Simulation summary

DFT (r2SCAN) gives VSi2 in I4/mmm an incompressibility of 186 GPa. In experiments on VSi2 (P6222), the bulk modulus is 167.2 GPa (single crystal, Hill average of measured single-crystal elastic constants).
MACE-MPA-0 (machine-learned potential) gives VPt7Ge2 in I4/mmm an incompressibility of 194 GPa.
PET-OMat-S (machine-learned potential) gives CrMoP8 in C2 an incompressibility of 122 GPa.
DFT-PBEsol predicts that Lu2Si2Se7 in C2/m has an incompressibility of 46 GPa.
DFT (r2SCAN) predicts that In3NP2 in P3m1 has an incompressibility of 79 GPa.
SevenNet-l3i5 (machine-learned potential) gives Rb3ClBr2 in P-3m1 an incompressibility of 10 GPa.
PET-OMat-S (machine-learned potential) predicts that Ta2Nb2Ru5Co in P-1 has an incompressibility of 242 GPa.
PET-OMat-S (machine-learned potential) predicts that RuCo4NiGa2 in R-3m has an incompressibility of 186 GPa.
DFT-PBEsol gives CuHgTlTe3 in Cm (on the lattice of CuHgInTe3) an incompressibility of 50 GPa.
DFT-PBEsol predicts that VCoGe in I4mm has an incompressibility of 207 GPa.
DFT-PBEsol predicts that Au4Ga3Pb3 in P3m1 has an incompressibility of 75 GPa.
DFT (r2SCAN) gives Ta4BC in P4/mbm an incompressibility of 268 GPa.
PET-OMat-S (machine-learned potential) predicts that Mn2NiPd in P4/nmm (remark: not the ground state) has an incompressibility of 189 GPa.
PET-OMat-S (machine-learned potential) gives Cr3Pt5 in P4/mmm (remark: doubtful: it relaxed to a cell whose proportions differ from the given one's by over 8%) an incompressibility of 216 GPa.
DFT (r2SCAN) predicts that YCuTe2 in P-3m1 has an incompressibility of 57 GPa.
PET-OMat-S (machine-learned potential) gives CuNiPt2 in P-1 an incompressibility of 199 GPa.
DFT-PBEsol gives KAuSe2 in P4/mbm an incompressibility of 24 GPa.
DFT (r2SCAN) predicts that CdPtSn in F-43m (lattice parameters set to MgPtSn values) has an incompressibility of 132 GPa.
DFT (r2SCAN) predicts that Gd2C in R-3m has an incompressibility of 50 GPa.
DFT (r2SCAN) gives Nb5Mo in P-3m1 an incompressibility of 188 GPa.
PET-MAD-S 1.6 (machine-learned potential) predicts that Sc2Ag2Cu2MgIn in P-4m2 (lattice parameters set to Sc2Ag2Cu2InGa values) has an incompressibility of 99 GPa.
DFT (r2SCAN) gives ordered InP0.5As0.5 in R-3m an incompressibility of 56 GPa.
DFT-PBEsol predicts that beta-Ca3N2 has an incompressibility of 77 GPa.
MACE-MPA-0 (machine-learned potential) predicts that TiTaO4 in P21/c has an incompressibility of 185 GPa.
PET-OMAD-S (machine-learned potential) predicts that In3P2Sb in P31m has an incompressibility of 54 GPa.
PET-MAD-S 1.6 (machine-learned potential) gives Si4CSn3 in Pmm2 an incompressibility of 71 GPa.
PET-OMat-S (machine-learned potential) gives BaPd2Al5 in Immm an incompressibility of 67 GPa.
DFT-PBEsol predicts that HfNb3Pt8 in Immm has an incompressibility of 250 GPa.
DFT-PBEsol gives CsAgBr2Cl in I4/mmm an incompressibility of 32 GPa.
hybrid DFT (HSE06) predicts that cubic AgTaO3 has an incompressibility of 227 GPa.
DFT-PBEsol predicts that Sc3Ag2In in P4/mmm (on the lattice of Sc3Zn2In) has an incompressibility of 105 GPa.
DFT-PBEsol predicts that NiTi2Te4 in C2/m has an incompressibility of 75 GPa.